Computed values

| formula | space group | case | theory | remark | atomic volume [Å^3/atom] | measured |
|---|---|---|---|---|---|---|
| SnSiO₄ | No. 18 | - | PBEsol | - | 9.7 | - |
| Ge₅HfN₈ | No. 82 | - | PET-MAD-S 1.6 (machine-learned potential) | - | 11.9 | - |
| Sn₂SSe₃ | No. 5 | - | PET-OMat-S (machine-learned potential) | doubtful: it relaxed to a cell whose proportions differ from the given one's by over 8% | 33.5 | - |
| BaSc₂SnO₆ | No. 155 | - | PBE | - | 13.9 | - |
| Mg3ZnO4 | Cmmm | - | r2SCAN | - | 9.4 | - |
| NbTaN₂ | No. 164 | - | r2SCAN | - | 10.8 | - |
| In₄S₅Se | No. 5 | +2.4% equibiaxial strain in (010) | SevenNet-0+D3(BJ) (machine-learned potential) | - | 23.2 | - |
| H₂CdGeO₄ | No. 6 | - | PBEsol | - | 8.9 | - |
| Hf4C3N | Pm-3m | - | PET-MAD-S 1.6 (machine-learned potential) | - | 12.3 | - |
| Li₃RuNi₃O₈ | No. 166 | - | r2SCAN+rVV10 | - | 9.2 | - |
| CaCdI₄ | No. 10 | - | PBE+D4 | - | 37.3 | - |
| Hf2Ta3WC6 | C2 | +1% uniaxial strain along [100] | SevenNet-l3i5 (machine-learned potential) | - | 11.6 | - |
| IrSi | F-43m | at 12 GPa | r2SCAN | - | 17.5 | IrSi (Pnma) at ambient pressure: volume = 13.99 Å³/atom (diffraction) |
| TaMnCoAl | No. 216 | - | PBEsol | - | 12.7 | - |
| TaNbC | No. 164 | +1.5% equibiaxial strain in (112̄0) | PBE | - | 14.4 | - |
| C15 CaPt₂ | - | - | PBE | - | 19.1 | - |
| NaAgCl₂ | No. 123 | - | PBEsol | - | 20.8 | - |
| TiSi₆C₇ | No. 160 | uniaxial strain ε = -1.5% along [0001] | PET-OMat-S (machine-learned potential) | - | 10.8 | - |
| Li₆CS | No. 187 | -1.5% equibiaxial strain in (0001) | AM05 | - | 11.9 | - |
| InTe | R3m | - | PBE+D3(BJ) | - | 35.2 | InTe (Fm-3m): volume = 29.22 Å³/atom (diffraction) |
| AgAl | No. 166 | uniaxial strain ε = +2.4% along [0001] | r2SCAN | - | 16.7 | - |
| Ba2BiTaO6 | Pmm2 | +1.5% biaxial strain in the (001) plane | PET-OMAD-S (machine-learned potential) | - | 17.4 | - |
| MoReS₂Se₂ | No. 187 | -0.5% equibiaxial strain in (0001) | r2SCAN+D3(BJ) | - | 18.6 | - |
| rock-salt SrS | Fm-3m | - | r2SCAN | - | 27.6 | volume = 27.27 Å³/atom (diffraction) |
| PbSnSSe | No. 160 | -1.6% equibiaxial strain in (0001) | LAK | doubtful: it relaxed to a cell whose proportions differ from the given one's by over 8% | 30.4 | - |
| La2V2O7 | Fd-3m | - | PBEsol | - | 12.3 | - |
| AgAu3O2 | R-3m | -1.5% biaxial strain in the (0001) plane | TPSS | - | 17.7 | - |
| alpha-Bi₂SeO₅ | - | - | PBE+D3(BJ) | - | 16.1 | volume = 15.91 Å³/atom (293 K, diffraction) |
| nickel tungstate (NiWO₄) | No. 13 | uniaxial strain ε = +1% along [100] | SevenNet-l3i5 (machine-learned potential) | not the ground state | 11.3 | unstrained NiWO4 (P2/c): volume = 10.65 Å³/atom (diffraction) |
| alpha-scandium | - | - | MACE-MPA-0 (machine-learned potential) | - | 24.3 | volume = 24.97 Å³/atom (diffraction) |
| ZrGeSi4O12 | C2 | - | MACE-MPA-0+D3(BJ) (machine-learned potential) | - | 13.6 | - |
| SbB₃N₄ | No. 25 | - | PBE+D3(BJ) | - | 13.1 | - |